First-principles data

Ruddlesden-Popper Ba2SnO4 [I4/mmm], -1% uniaxial strain along [001] by mBEEF -> volume 16.5 Å³ per atom; vs measured: unstrained Ba2SnO4 (I4/mmm): volume 16.17 Å³/atom (diffraction)
monoclinic InAl₂GaP₂Sb₂ [Pm] by PET-OMAD-S (machine-learned potential) -> volume 25.6 Å³ per atom
trigonal Ge₂In₂Te₅ [P-3m1] by LDA -> volume 27.2 Å³ per atom
tetragonal SrAcGaO₄ [I4mm] by r2SCAN -> volume 13.9 Å³ per atom
pyrite-type platinum diphosphide [Pa-3] by PBEsol -> volume 15.4 Å³ per atom; vs measured: volume 15.40 Å³/atom (diffraction)
tetragonal YCoAl₅ [P4/mmm], under uniaxial strain of +3% in the [100] direction by OFR2 -> volume 17.2 Å³ per atom
monoclinic Eu₄O₄SeS [C2/m] by HSE06 -> volume 17.8 Å³ per atom
monoclinic SiSn [Cm] by r2SCAN -> volume 26.9 Å³ per atom